Computed values

hexagonal Mo-Co compound MoCo₇ (space group P6̄m2) by AM05 → net moment 0.85 μB/atom
cubic K₂SrPbI₆ (potassium strontium lead iodide) (space group Fm3̄m) by LDA → computed smallest direct gap 3.020 eV
alpha-CF₄, pressure: 4 GPa by HSE06+D3 → volume 10.5 Å³/atom; vs measured: CF4 (C2/c) at ambient pressure: volume 13.32 Å³/atom (diffraction)
hexagonal Ir-Pb-Ga compound Ir₂PbGa₂ (space group P6₃/mmc) by HSE06 → energy of formation -0.20 eV/atom